Computed values

VMo5Cr4 (P4/mmm); DFT (r2SCAN) (remark: metallic, and in good metals electrons carry most of the heat); bulk modulus divided by modulus of rigidity: 2.17; speed of longitudinal sound waves: 6.51 km s⁻¹; transverse speed of sound: 3.48 km s⁻¹; Debye velocity: 3.89 km s⁻¹; Debye temperature: 483 K; κ_ph,min: 1.3 W m⁻¹ K⁻¹
TaNbMnB₄ (Imm2, No. 44); DFT (r2SCAN); ⟨ε_2^inter⟩ (800–2500 nm): 40
Cu₂Au₈Zn (C2/m, No. 12); DFT (r2SCAN); CIELAB lightness: 84; CIELAB a* (+ red, − green): 3; CIE 1976 b* coordinate: 17; CIE 1976 a,b chroma: 17
Y₂Ir₄CuGe₃ (P-4m2, No. 115); DFT (r2SCAN); modulus of elasticity in shear: 45.7 GPa; modulus of elasticity: 126 GPa; Poisson's ratio σ: 0.38; theoretical density: 11.7 g/cm3; hydrostatic bulk modulus: 175 GPa; A_U: 0.19
SrCu₂SiS₄ (I-42m, No. 121); DFT (r2SCAN); CBM effective mass: 0.48 m₀
NbVCoPt (Pmmm, No. 47); DFT (r2SCAN); reflectance at 450 nm: 57 %; reflectance at 550 nm: 58 %; reflectance at 633 nm: 60 %; reflectance at 650 nm: 61 %
Sc₆Rh₅Au (Cmmm, No. 65); DFT (r2SCAN); density of states at the Fermi energy: 0.51 per eV per atom
Sc₃MnSi₃ (C2/m, No. 12); DFT (r2SCAN); bulk modulus B: 102 GPa
Mn₆O₅F₇ (C2, No. 5); r2SCAN+U; C11: 137 GPa; C12: 70.6 GPa; C13: 120 GPa; C22: 375 GPa; C23: 75.6 GPa; C33: 152 GPa
CoRuSn₄ (I422, No. 97); DFT (r2SCAN); E_form: -0.01 eV/atom
SrPtZnAl₂ (I4mm, No. 107); DFT (r2SCAN); E_form: -0.69 eV/atom
Zr₆FePt₂ (Amm2, No. 38); DFT (r2SCAN); bulk modulus B: 134 GPa
ZrIrSi (Pnma, No. 62); DFT (r2SCAN); ⟨V_Bader⟩(Zr): 13.2 Å³; ⟨V_Bader⟩(Ir): 21.8 Å³; ⟨V_Bader⟩(Si): 13.2 Å³
Mn3Co5 (Cmmm); DFT (r2SCAN); nearest-neighbour Co–Co distance: 2.44 Å; closest Mn–Co contact distance: 2.47 Å
C6H5N3O (P21/c); r2SCAN+rVV10; number of 2p electrons per carbon atom in filled states: 2.5; carbon 2p band centre (filled states only, valence band top at zero): -5.37 eV; number of 1s electrons per hydrogen atom in filled states: 0.6; hydrogen 1s band centre (filled states only, valence band top at zero): -7.16 eV; number of 2p electrons per oxygen atom in filled states: 4.7; oxygen 2p band centre (filled states only, valence band top at zero): -3.53 eV
ordered Hg₀.₅Zn₀.₅O (I-42d, No. 122); DFT (r2SCAN); magnitude of C_Q(O): 1.14 MHz; highest ν_NQR(O): 0.340 MHz
CeCuSe₂ (P2₁/c, No. 14); hybrid DFT (HSE06); computed energy band gap: 1.66 eV
ScAg₄ (I4/mmm, No. 139); DFT (r2SCAN); cell volume per atom: 18.2 Å³/atom; vs experiment: ScAg4 (I4/m): volume 17.58 Å³/atom (diffraction)
La₃Rh₄Si₄ (Immm, No. 71); DFT (r2SCAN); ω_p: 2.93 eV; root mean square (RMS) electron velocity on the Fermi surface: 3.65 ×10⁵ m/s; product of resistivity and mean free path: 22.1 ×10⁻¹⁶ Ω m²; ω_p,min: 1.87 eV; largest intraband plasma frequency: 3.42 eV; product of resistivity and electron mean free path along the most favourable axis: 15.7 ×10⁻¹⁶ Ω m²
Cs₂La₂HfSe₆ (C2/m, No. 12); r2SCAN+rVV10; EFG V_zz (Cs): -10.3 ×10²¹ V/m²; EFG asymmetry parameter η at the Cs site: 0.23; magnitude of C_Q(Cs): 0.858 MHz; highest ν_NQR(Cs): 0.183 MHz; EFG V_zz (La): 5.25 ×10²¹ V/m²; EFG asymmetry parameter η at the La site: 0.02
Mg₃CuAu₄ (P4/mmm, No. 123); DFT (r2SCAN); real part of the dielectric constant at a wavelength of 633 nm: -25; absorptive part ε_2 of the complex permittivity for 633 nm light: 12
La₄B₄Br₅ (C2/m, No. 12); r2SCAN+rVV10; bulk modulus B: 28 GPa
La₂PtGa₂ (C2/m, No. 12); DFT (r2SCAN); density of states at the Fermi energy: 0.72 per eV per atom
Mn₂NbAl (P4/mmm, No. 123); DFT (r2SCAN); reflectance trough wavelength: 570 nm; reflectivity at the bottom of the spectral dip: 48 %